Simulation summary

We ran r2SCAN+D3(BJ) on CuZnS2 (P-6m2) (remark: doubtful: it includes the strain energy of another functional's geometry) and found that its formation energy from the elements is -0.42 eV per atom. We ran PET-OMat-S (machine-learned potential) on InPb (Pm-3m, No. 221) and found that its formation energy from the elements is 0.00 eV per atom. Experiment gives InPb (alloy, Fm-3m) a formation enthalpy of 2.594 kJ/mol, or 0.01344 eV/atom (315 K, liquid tin solution calorimetry). When Mg3RuC4 (Immm, No. 71) is calculated with vdW-DF (remark: doubtful: it includes the strain energy of another functional's geometry), the formation energy from the elements is 0.10 eV per atom. We ran DFT-LDA on ferrous selenide (P4/nmm, No. 129) (remark: doubtful) and found that its formation energy from the elements is -0.25 eV per atom. Experiment gives it a formation enthalpy of -69 kJ/mol, or -0.358 eV/atom (298 K). We ran WC on PtCu6Al (R-3m, No. 166) (remark: doubtful: it includes the strain energy of another functional's geometry) and found that its formation energy from the elements is -0.11 eV per atom. We ran SevenNet-l3i5 (machine-learned potential) on PbHgSe2 (R-3m, No. 166) and found that its formation energy from the elements is -0.30 eV per atom. When LaPtZnGa (R3m) is calculated with GGA-PBE, the formation energy from the elements is -0.72 eV per atom. When Ga2TeSe (P-6m2, No. 187) (ordered, space group P-6m2, 35% unlike pairs) is calculated with PET-MAD-S 1.6+D3(BJ) (machine-learned potential), the formation energy from the elements is -0.54 eV per atom.